First-principles data

When P substituting for O in PuO2 [Fm-3m] (12.5% P) is calculated with GGA-PBEsol, the lattice constant a is 5.445 Å, the average bond length at the dopant site (4 nearest neighbors) is 2.464 Å and the atomic volume change ΔΩ/Ω0 is 7.506 %.
We ran r²SCAN on SrPtIn [Pnma] and found that its lattice constant a is 7.598 Å, its cell parameter along the b axis is 4.575 Å, its lattice parameter c is 8.488 Å, its calculated density is 8.950 g/cm^3, its mean NN distance is 2.944 Å and its smallest interatomic separation is 2.834 Å.
When Ni substituting for V in YVO4 [I41/amd] (1 in 8) is calculated with r²SCAN, the lattice constant a is 7.135 Å, the lattice parameter c is 6.283 Å, the average bond length at the dopant site (4 nearest neighbors) is 1.750 Å and the atomic volume change ΔΩ/Ω0 is 0.150 %.
We ran r²SCAN on Zr2MoAu [P4/mmm] and found that its lattice constant a is 3.415 Å and its lattice parameter c is 6.583 Å.
When boron substituting for carbon (B_C) in CaLa2CBi [P4/mmm] (B doping level: 16.7%) is calculated with r²SCAN, the lattice constant a is 5.243 Å, the lattice parameter c is 5.082 Å, the average bond length at the dopant site (6 nearest neighbors) is 2.642 Å and the atomic volume change ΔΩ/Ω0 is 1.167 %.
When iron substituting for vanadium (Fe_V) (site 3 of 3) in Ta4V3Rh [P4/mmm] (sublattice concentration 1/12) is calculated with r²SCAN, the lattice constant a is 4.436 Å, the lattice parameter c is 6.292 Å, the average bond length at the dopant site (8 nearest neighbors) is 2.685 Å and the atomic volume change ΔΩ/Ω0 is -0.714 %.
When indium substituting for antimony (In_Sb) in Zr6CuSb2 [P-62m] (In doping level: 25%) is calculated with r²SCAN, the lattice constant a is 7.777 Å, the lattice parameter c is 3.730 Å, the average bond length at the dopant site (9 nearest neighbors) is 3.022 Å and the atomic volume change ΔΩ/Ω0 is 0.303 %.
We ran r²SCAN on Zr3Pd2Al [P4/mmm] and found that its lattice constant a is 3.076 Å and its lattice parameter c is 11.77 Å.
We ran r2SCAN+D3(BJ) on Hf3PtS4Te4 [P2/m] and found that its lattice constant a is 6.649 Å, its cell parameter along the b axis is 3.753 Å, its lattice parameter c is 12.79 Å, its calculated density is 7.127 g/cm^3, its mean NN distance is 2.624 Å and its angle between the a and c axes of the conventional cell is 92.35 °.
We ran r²SCAN on WNbSi2P2 [P4mm] and found that its lattice constant a is 3.410 Å, its lattice parameter c is 7.594 Å, its calculated density is 7.423 g/cm^3, its mean NN distance is 2.538 Å and its average distance between W and its 9 nearest neighbours is 2.595 Å.
When phosphorus substituting for boron (P_B) in magnesium boron nitride [P4/mmm] (sublattice concentration 1/8) is calculated with r²SCAN, the lattice constant a is 3.088 Å, the lattice parameter c is 7.822 Å, the average bond length at the dopant site (2 nearest neighbors) is 1.616 Å and the atomic volume change ΔΩ/Ω0 is -0.067 %.
When L12 Ni3Fe is calculated with r²SCAN, the lattice constant a is 3.514 Å. When Ni3Fe (Pm-3m) is measured, a = 3.555 Å (L1_2).
When Ti2GaC [R-3m] is calculated with r²SCAN, the lattice constant a is 3.068 Å and the lattice parameter c is 20.01 Å.
We ran r²SCAN on bismuth substituting for antimony (Bi_Sb) (site 1 of 5) in Ga5Al2As2Sb5 [P1] (sublattice concentration 1/10) and found that its lattice constant a is 4.270 Å, its cell parameter along the b axis is 6.005 Å, its lattice parameter c is 15.39 Å, its average bond length at the dopant site (4 nearest neighbors) is 2.708 Å and its atomic volume change ΔΩ/Ω0 is 0.715 %.
We ran r²SCAN on yttrium substituting for barium (Y_Ba) (14-fold site) in Ba4SrInAl5 [P-6m2] (sublattice concentration 1/12) and found that its lattice constant a is 5.993 Å, its lattice parameter c is 11.06 Å, its average bond length at the dopant site (14 nearest neighbors) is 3.482 Å and its atomic volume change ΔΩ/Ω0 is -2.970 %.
We ran HSE on Ba2WO5 [Pnma] and found that its lattice constant a is 7.444 Å, its cell parameter along the b axis is 5.728 Å and its lattice parameter c is 11.51 Å. When it is measured, a = 7.383, b = 5.714, c = 11.47 Å (single crystal, single-crystal X-ray diffraction, on the paper's own axes).
When Au2AgSn4 [R-3m] is calculated with r²SCAN, the lattice constant a is 4.550 Å, the lattice parameter c is 28.16 Å, the calculated density is 9.639 g/cm^3, the mean NN distance is 2.827 Å and the smallest interatomic separation is 2.773 Å.
We ran r²SCAN on gallium substituting for zinc (Ga_Zn) (site 1 of 3) in RhPd4Zn5 [P4/mmm] (sublattice concentration 1/20) and found that its lattice constant a is 3.057 Å, its lattice parameter c is 14.77 Å, its average bond length at the dopant site (8 nearest neighbors) is 2.605 Å and its atomic volume change ΔΩ/Ω0 is 0.224 %.
We ran r²SCAN on MnZn2O3 [Cc] and found that its lattice constant a is 5.644 Å, its cell parameter along the b axis is 9.793 Å and its lattice parameter c is 5.599 Å.
When BaAgCuSe2 [Cmme] is calculated with HSE, the lattice constant a is 6.038 Å, the cell parameter along the b axis is 14.19 Å, the lattice parameter c is 5.760 Å, the calculated density is 6.281 g/cm^3, the mean NN distance is 2.604 Å and the mean nearest-neighbour (NN) separation for selenium is 2.296 Å.
When TaW5Mo4 [P4/mmm] is calculated with r²SCAN, the lattice constant a is 3.169 Å and the lattice parameter c is 15.91 Å.
When Sr3CaS4 [Cmmm] is calculated with HSE, the lattice constant a is 8.428 Å, the cell parameter along the b axis is 11.92 Å, the lattice parameter c is 4.214 Å, the calculated density is 3.383 g/cm^3, the mean NN distance is 2.955 Å and the average distance between Sr and its 6 nearest neighbours is 2.997 Å.
When Y substituting for Zr (11-fold site) in Zr4Sn [Imma] (12.5% Y) is calculated with r²SCAN, the lattice constant a is 4.984 Å, the cell parameter along the b axis is 6.189 Å, the lattice parameter c is 14.89 Å, the average bond length at the dopant site (11 nearest neighbors) is 3.192 Å and the atomic volume change ΔΩ/Ω0 is 2.929 %.
We ran HSE on rutile TiO2 [P42/mnm] and found that its lattice constant a is 4.583 Å, its lattice parameter c is 2.947 Å, its calculated density is 4.284 g/cm^3, its mean NN distance is 1.941 Å and its average distance between Ti and its 6 nearest neighbours is 1.953 Å. As measured, it has a = 4.587, c = 2.954 Å (rutile, low temperature) and a density of 4.1 g/cm³ (rutile, powder).